DFT results

At the DFT-LDA level, Al2Ni in I4/mcm shows a density of states N(E) averaged over approximately EF ± 0.4 eV of 0.410 states/eV per atom. At the PET-OMat-S (machine-learned potential) level, copper aluminium diselenide in P42/m shows a volume per atom of 27.5 A^3/atom. Measurements on CuAlSe2 (I-42d) find a volume of 21.54 Å³/atom (diffraction). According to r2SCAN meta-GGA, LuGe in Cmcm has a B0 of 90 GPa. According to r2SCAN meta-GGA, CuCrO4 in Cmcm (+0.8% uniaxial strain along [100]) has a total magnetic moment per atom of 0.17 μB/atom. At the GGA-PBEsol level, Sc2MnNi in P4/mmm shows a density of states N(E) averaged over approximately EF ± 0.2 eV of 0.962 states/eV per atom, a mean Fermi velocity ⟨vF⟩ of 2.910 10⁵ m/s, a spin polarisation near the Fermi level of -46.01 %, a Hill shear modulus of 48.71 GPa, a VRH Young's modulus of 123.8 GPa and a second-order elastic constant C11 of 167.7 GPa. According to r2SCAN meta-GGA, MoRu2 in C2/m (+2% uniaxial strain along [100]) has a unit-cell edge length a of 10.17 Å, a unit-cell edge length b of 2.715 Å, a unit cell dimension c of 6.429 Å, a density of 11.52 g/cm³, a mean nearest-neighbour (NN) spacing of 2.649 Å and a min. Ru–1NN distance of 2.639 Å. At the rev-vdW-DF2 level, TaW3S5Se3 in Cm shows a volume per atom of 19.3 A^3/atom. At the HISS level, carbon diselenide in P42/mnm (at 3 GPa) shows a CBM effective mass of 0.59 mₑ. According to r2SCAN+D3(BJ), C12H6S6 in C2/c has a density of 1.729 g/cm³, a mean nearest-neighbour (NN) spacing of 1.320 Å, a unit-cell edge length b of 9.916 Å, a unit cell dimension c of 5.520 Å, a cell angle beta (conventional cell) of 92.58 degrees and an average distance from the S site to the atoms in its nearest-neighbour shell of 1.743 Å. According to SCAN, β-bismuth trioxide has a CBM effective mass of 0.33 mₑ. At the GGA-PBEsol level, B5AlSb3As3 in P3m1 shows a computed energy gap of 0.00 eV. According to r2SCAN meta-GGA, Ge5Si4C3 in Pm has a formation energy per atom of 0.40 eV/atom. According to r2SCAN+D3(BJ), tetrachlorosilane in C2/c (remark: doubtful: two programs disagree under rev-vdW-DF2) has a volume per atom of 27.7 A^3/atom. According to GGA-PBEsol, GdRuGe2 in P21/m has a density of 8.764 g/cm³, a mean nearest-neighbour (NN) spacing of 2.523 Å, a unit-cell edge length a of 4.445 Å, a unit-cell edge length b of 4.283 Å, a unit cell dimension c of 8.271 Å and a cell angle beta (conventional cell) of 103.8 degrees. At the vdW-DF2 level, In2Al4AsPSb4 in Cm (+1.12% shear strain between [001] and [010]) (remark: doubtful: the k-mesh, or the interpolation on it, may be too coarse) shows an energy difference ΔE with respect to the unstrained lattice of 0.186 meV atom⁻¹ and a shear stress of 0.189 GPa. At the GGA-PBEsol level, In4Hf2SiO12 in P1 shows a computed energy gap of 2.45 eV. At the r2SCAN+D3(BJ) level, γ-selenium(IV) oxide (+5.4% shear strain between [001] and [100]) (remark: doubtful: the differences between the cells may be largely numerical noise or rounding) shows a CBM effective mass of 0.88 mₑ. According to r2SCAN meta-GGA, Hf2Zr7C6 in P1 has a density of 7.608 g/cm³, a mean nearest-neighbour (NN) spacing of 2.277 Å, a unit-cell edge length a of 5.764 Å, a unit-cell edge length b of 5.764 Å, a unit cell dimension c of 8.325 Å and an average distance from the Zr site to the atoms in its nearest-neighbour shell of 2.318 Å. According to WC, Pb2SiC in R3m has a volume per atom of 21.6 A^3/atom. According to MACE-MPA-0 (machine-learned potential), Cu2HgPbSe2Te2 in C2 has a Hill shear modulus of 10.47 GPa, a VRH Young's modulus of 28.87 GPa, an isotropic Poisson ratio (VRH) of 0.379, a polycrystalline longitudinal elastic wave velocity vl of 2.828 km/s, a speed of sound (shear waves, polycrystal) of 1.247 km/s and a Debye characteristic temperature from elastic data of 136.0 K. At the GGA-PBEsol level, Sn2Cr3Te8 in C2/m shows an average distance from the Te site to the atoms in its nearest-neighbour shell of 2.804 Å. According to HSE06 hybrid DFT, TiZrVTe6 in Cm (-0.8% biaxial strain in the (001) plane) has a computed energy gap of 0.00 eV. At the rev-vdW-DF2 level, V2Sn2S3Se5 in P3m1 (spins ferromagnetic) shows a unit-cell edge length a of 3.605 Å, a unit cell dimension c of 23.45 Å, a density of 5.226 g/cm³ and a mean nearest-neighbour (NN) spacing of 2.562 Å. According to r2SCAN meta-GGA, Ca3ZnO in Pm-3m (-2% biaxial strain in the (110) plane) has a density of states N(E) averaged over approximately EF ± 0.2 eV of 0.571 states/eV per atom, an energy difference ΔE with respect to the unstrained lattice of 6.337 meV atom⁻¹ and an average of the two in-plane principal stresses (tension taken as positive) of -2.371 GPa. At the CHGNet 0.3.0 (machine-learned potential) level, Li2UO4 in I4/mmm shows a volume per atom of 14.1 A^3/atom. In experiments on Li2UO4 (Pnma), the volume is 11.73 Å³/atom (diffraction). At the r2SCAN meta-GGA level, Nb4Se3S5 in P3m1 (remark: doubtful: it includes the strain energy of another functional's geometry) shows an energy measured from that of the Cm ordering with an unlike-pair fraction of 58% of 1.963 meV atom⁻¹. According to SevenNet-l3i5 (machine-learned potential), Cr5Si in Cmmm has a formation energy per atom of -0.16 eV/atom. At the GGA-PBEsol level, ZrTiMn2Co2 in P-4m2 shows a formation energy per atom of -0.30 eV/atom. According to MEAM (force field), Cr3Ni2 in P4/mmm has a B0 of 194 GPa. At the GLLB-SC level, Y6WS12 in R-3 shows a CBM effective mass of 0.97 mₑ. According to HSE06 hybrid DFT, MgHgGe2P4 in I-4 (-1.2% uniaxial strain along [001]) has a unit-cell edge length a of 5.752 Å, a unit cell dimension c of 10.64 Å, a density of 4.660 g/cm³, a mean nearest-neighbour (NN) spacing of 2.381 Å, a min. P–1NN distance of 2.327 Å and a maximum first-shell P–neighbour separation r_max of 2.562 Å. At the r2SCAN+D3(BJ) level, CB4Cl6O in R3m (+3% shear strain between [0001] and [11-20]) shows a computed lowest direct bandgap of 4.550 eV.